Computed values

InAl2P3 [#119], (001) plane strained biaxially by +2% by DFT-PBEsol → volume 22.3 Å³ per atom
Ti2CuAg3 [#187] by DFT-r2SCAN → volume 16.0 Å³ per atom
LiSrAs [#194] by PET-OMat-S (machine-learned potential) → volume 24.0 Å³ per atom; vs lab value: LiSrAs (Pnma): volume = 23.13 Å³/atom (295 K, diffraction)
Sr4La2AlInO2 [#139], lattice fixed to that of Ca4La2AlInO2 by DFT-HSE06 → frequency of the lowest Γ-point optical mode (negative values denote imaginary frequencies) -39.88 cm⁻¹